DFT results

HSE06 predicts that ordered Mg0.8Zn0.2In (space group P-1) (remark: doubtful: it includes the strain energy of another functional's geometry) has a heat of formation of -0.07 eV/atom.
r²SCAN gives a sheet of 4Hb-TaS2 (layer count 1) a WF of 5.12 eV. Experiment gives TaS2 (P-3m1) a work function of 5.2 eV.
HSE12s predicts that the (101) surface of Au2In (space group I4/mcm) (6.8 Å film) (remark: doubtful: it includes the strain energy of another functional's geometry) has a surface energy per unit area of 0.60 J/m^2.
r²SCAN gives intermetallic Ni6Co8AlRu (space group I4/mmm) a net magnetization of 1.21 μ_B/atom.